DFT results

According to PBEsol, ordered W₀.₅Mo₀.₅Se₂ (space group P6̄m2) (ε_biax = +1.6% in the (0001) plane, all other strains zero) has a calculated band gap of 0.83 eV. Experimentally, W0.5Mo0.5Se2 (monolayer, P63/mmc) has an optical gap of 1.57 eV (monolayer, 300 K, photoluminescence).
According to GW (G₀W₀@PBE), LaScAl2O6 (space group R32) has a calculated band gap of 6.09 eV.
At the HSE06@PBE level, Pb2BiNbO6 (space group Amm2) (-2% biaxial strain in the (010) plane) shows a calculated band gap of 2.73 eV.
At the HSE06@PBE level, LiI (space group Fm-3m) (-3% biaxial strain in the (001) plane, other dimensions held) shows a calculated band gap of 5.21 eV. Experimentally, unstrained LiI (Fm-3m) has an optical gap of 5.94 eV (lowest exciton peak).